First-principles data

Crystal  Space group  System  Method  Remark  Result  experiment
Cd5Se3Te2  R3m  -  MACE-MPA-0 (machine-learned potential)  without LO-TO splitting  top zone-centre optical mode 179 cm⁻¹  -
BaIr2Cu  R3m  -1.2% biaxial strain in the (0001) plane  PBEsol  -  lowest zone-centre optic mode frequency (negative when imaginary) 52.63 cm⁻¹  -
Ti2ZnSn  I-4m2  -  r2SCAN  -  formation enthalpy -0.3 eV atom⁻¹  -
RbCdSbBr3Cl3  P1  ε_[100] = +1.6%, uniaxial  r2SCAN0+SOC  -  theoretical direct gap E_g,dir 4.540 eV  -
AgCu2Cl4  I-4  -  MS2  doubtful: it includes the strain energy of another functional's geometry  formation enthalpy -0.4 eV atom⁻¹  -
HfSnSe2Te2  C2/m  (100) in-plane biaxial strain of +1%  HSE12+SOC  -  theoretical energy band gap 0.0 eV  -
SnSi3  Cm  (001) in-plane biaxial strain of +3%  PBEsol  -  volume 24 Å3/atom  -
Ga5P3Sb2  I-4m2  -  PBEsol  -  theoretical energy band gap 0.3 eV  -
CdP2  P63/mmc  -  HSE06  -  formation enthalpy 0.1 eV atom⁻¹  -
Ag2Si  P4/nmm  -  HSE06  -  DOS within ~0.2 eV of E_F 0.318 states/eV per atom  -
Ga4BAs5  I-4m2  -  LMBJ  -  theoretical energy band gap 1.1 eV  -
La3Cd  Pm-3m  -  AM05  doubtful  DOS within ~0.2 eV of E_F 1.249 states/eV per atom; average Fermi velocity 3.204 10⁵ m/s  -
V  Im-3m  ε_[111] = -1.5%, uniaxial  AM05  -  average Fermi velocity 4.074 10⁵ m/s; direction-averaged ω_p 8.433 eV; Drude plasma frequency for light polarized in the basal plane 8.427 eV; ħω_p,c 8.447 eV; direction-averaged ρλ 3.365 10⁻¹⁶ Ω m²; bulk resistivity × MFP, basal plane 3.353 10⁻¹⁶ Ω m²  unstrained V (Im-3m): plasma energy 5.2 eV, plasma energy 5.16 eV (Drude fit by eye to infrared optical constants)
ZnZr6Sn  P-6m2  -  LDA  doubtful: it includes the strain energy of another functional's geometry  formation enthalpy -0.3 eV atom⁻¹  -
TaMnCoAl  F-43m  -  PBEsol  -  volume 13 Å3/atom  -
BeCuGaSe3  Cm  -  PBEsol  -  formation enthalpy -0.5 eV atom⁻¹  -
Al4BAs5  R3m  -  LAK  doubtful: it includes the strain energy of another functional's geometry  formation enthalpy -0.3 eV atom⁻¹  -
BiInS3  P21/m  -  r2SCAN  -  formation enthalpy -0.6 eV atom⁻¹  -
Al5P4As  I-4  -  PBEsol  -  m_h* (harmonic average over directions) 0.325 mₑ; G_VRH 44.41 GPa; Hill Young's modulus E_H 113.2 GPa; elastic stiffness constant C11 133.8 GPa; elastic stiffness constant C12 53.87 GPa  -
SbTlF6  R-3  -  PBEsol  doubtful  m_e* 0.90 mₑ  -
Al2BiSbO8  Immm  -  LDA  -  m_h* (harmonic average over directions) 1.246 mₑ; AlBiO4–AlSbO4 mixing energy (Cmmm endmembers as reference) 5.941 meV per atom; highest Γ-point phonon frequency of the simulation cell 746.4 cm⁻¹  -
Ba2SrTi3O9  P3m1  -  rigid-ion Morse (force field)  doubtful  lowest zone-centre optic mode frequency (negative when imaginary) 119.7 cm⁻¹  -
La3Sb2Te  P-3m1  on the lattice of Y3Sb2Te  r2SCAN+SOC  -  DOS within ~0.2 eV of E_F 0.310 states/eV per atom  -
AlN  Fm-3m  +1.6% uniaxial strain along [111]  PBEsol  -  volume 8 Å3/atom  unstrained AlN (P63mc): volume 10.43 Å³/atom (diffraction)